Computed values

Formula; Symmetry; System; Functional; Remark; Result; experiment
cubic Ag3Nb; Pm-3m, #221; -; LDA; -; ΔHf 0.56 eV/atom; -
β-cristobalite silica; I-42d, #122; under biaxial strain of +1.5% in the (001) plane; PBE; -; "wavenumber of the lowest-lying optical phonon at the Brillouin zone centre (negative if imaginary) 108.0 cm^-1; relative permittivity εr (electronic contribution, averaged over directions) 2.172; isotropically averaged refractive index n(λ → ∞) 1.474; linear birefringence (e-ray index minus o-ray index) -0.002"; "unstrained SiO2 (amorphous): electronic permittivity 2.1, refractive index 1.46 (glass); unstrained SiO2 (α-quartz, P3121): size of the birefringence 0.0092 (single crystal, at 550 nm)"
orthorhombic VYO3; Imma, #74; +1% uniaxial deformation along [010]; CHGNet 0.3.0 (machine-learned potential); -; average volume per atom 11.9 Å³/atom; unstrained VYO3 (Pnma): volume 11.14 Å³/atom (diffraction)
monoclinic In6P5Sb; Cm, #8; +1% uniaxial deformation along [100]; PET-OMAD-S (machine-learned potential); -; average volume per atom 26.8 Å³/atom; -
Al2SeS; P-6m2; -0.75% biaxial strain in the (0001) plane; HSE06; -; calculated band-gap energy 1.89 eV; -
trigonal SnGeTi2O8; P3, #143; external pressure of 6 GPa; LDA; -; CBM effective mass 1.45 m0; -
MgScSe2I; I-4m2; at 6 GPa; r²SCAN; doubtful; cell parameter along the c axis 15.90 Å; -
triclinic InAl2Sc3N6; P1, #1; atomic ordering with P1 symmetry; PET-OMAD-S (machine-learned potential); -; "vt (polycrystal) 4.819 km/s; ΘD (elastic) 725.3 K"; -
trigonal CrMo2WN4; P3m1, #156; -4.5% uniaxial deformation along [0001]; r²SCAN; -; D(E) averaged from about 0.2 eV below to about 0.2 eV above EF 0.511 states/eV per atom; -
rhombohedral GeSi2N4; R3m, #160; -; LDA; -; relative permittivity εr (electronic contribution, averaged over directions) 5.841; -
cubic PbZrO3; Pm-3m; -; PBE; -; calculated lowest direct band-gap energy E_dir 2.403 eV; -
rock-salt InN; Fm-3m; -; PBEsol; -; "lattice parameter along the a axis 4.653 Å; mass per unit volume 8.493 g/cm³; mean nearest-neighbour distance 2.327 Å"; InN (wurtzite, P63mc): density 6.88 g/cm³ (300 K)